r2SCAN run on CoFeB₂ (space group P2₁/m, No. 11) finished: formation energy = -0.24 eV per atom
r2SCAN run on LaZrTa3O11 (space group C2), (021) surface finished: surface energy = 1.35 J/m²
r2SCAN+rVV10 run on chalcopyrite copper indium sulfide (space group I4̄2d, No. 122), (111) facet (remark: may be polar) finished: surface energy = 0.77 J/m²
the RPA on the volume (on r2SCAN's orbitals) run on Pd₁₅Th₄Ca (space group P4/mmm, No. 123) finished: volume by the RPA = 18.05 Å³ per atom
r2SCAN+DMFT at 600 K with a fixed double counting, paramagnetic run on GaNiZr (space group P6̄2c, No. 190), double counting: fixed, bands: r2scan, kelvin: 600 finished: paramagnet's gap by DMFT = 0.0 eV, mass enhancement by DMFT = 1.10, electronic heat capacity coefficient γ by DMFT, per formula unit = 2.8 mJ/(mol K²), paramagnet's largest lasting local moment along one axis by DMFT = 0.00 μB, largest instantaneous local moment along one axis by DMFT = 1.03 μB
r2SCAN+rVV10 run on InScTe₂ (space group R3̄m, No. 166) finished: volume = 30.1 Å³ per atom
r2SCAN run on RuMg₂O₄ (space group P4₁22, No. 91) finished: formation energy = -2.17 eV per atom
r2SCAN run on CrLaAsO (space group P4/nmm, No. 129) finished: largest atomic moment = 3.09 μB, magnetisation = 0.00 T, size of the spin polarisation at Fermi level = 0.00 %, lead of parallel spins over the best other order = -171 meV per magnetic atom [experiment: ordered moment = 1.568 μB (for Cr, 295 K, neutron powder diffraction at room temperature)]
r2SCAN run on TiAlN₂ (space group P4/mmm, No. 123) finished: density = 4.74 g/cm³, energy above competing phases = 267 meV/atom, cohesive energy = 5.98 eV/atom, states at Fermi level = 0.25 per eV per atom
HSE06 run on Bi₂LaO₄Br (space group P2₁/c, No. 14) finished: computed least direct gap = 3.40 eV, computed band gap with spin-orbit coupling = 2.91 eV
r2SCANh run on RbCu2S3 (space group C2/m) finished: computed band gap = 1.40 eV
the RPA on formation and cohesion (on r2SCAN's orbitals) run on CuCa₂Ge₂ (space group C2/m, No. 12) finished: cohesive energy by the RPA = 3.36 eV per atom, formation energy by the RPA = -0.536 eV per atom
r2SCAN run on rocksalt barium telluride finished: volume = 44.0 Å³ per atom [experiment: volume = 42.62 Å³/atom (diffraction)]
AFQMC on the volume (with the RPA's size correction) run on Sr₂BaO₃ (space group P3̄m1, No. 164) finished: bulk modulus by AFQMC = 83.7 GPa, volume by AFQMC = 18.38 Å³ per atom, correction by AFQMC to the volume = -0.5 %
HSE06 run on Fe₄Ba₄O₁₁ (space group Amm2, No. 38) finished: mean altermagnetic splitting in HSE06 = 0.032 eV
r2SCAN run on B2 MnZn (space group Pm-3m), (110) surface finished: surface energy = 1.49 J/m²
r2SCAN+U run on lithium tetramolybdate (space group P1̄, No. 2) finished: formation energy = -2.02 eV per atom
AMSET (on r2SCAN's bands) run on monoclinic gallium telluride (space group C2/m, No. 12) finished: mobility of electrons in the cell = 195.4 cm²/(V s), mobility of holes in the cell = 71.9 cm²/(V s)
r2SCAN+U+rVV10 run on Tutton salt Rb₂Cu(SO₄)₂·6H₂O (remark: the magnetic order is undecided) finished: net magnetic moment = 0.03 μB per atom
r2SCAN+U run on CoAgF₅ (space group C2/c, No. 15) finished: bulk modulus = 34 GPa
r2SCAN run on MoCrO₄ (space group Cmmm, No. 65) finished: largest atomic moment = 2.33 μB, magnetisation = 0.00 T, lead of parallel spins over the best other order = -32 meV per magnetic atom
r2SCAN run on Sr₂PF (space group Pmmn, No. 59) finished: shear modulus = 26 GPa, Young's modulus = 67 GPa
r2SCAN run on MgCaLiSiN₃ (space group C2/m, No. 12) finished: volume = 11.6 Å³ per atom
r2SCAN+rVV10 run on Na3GdCl6 (space group R-3) (remark: the magnetic order is undecided) finished: net magnetic moment = 0.70 μB per atom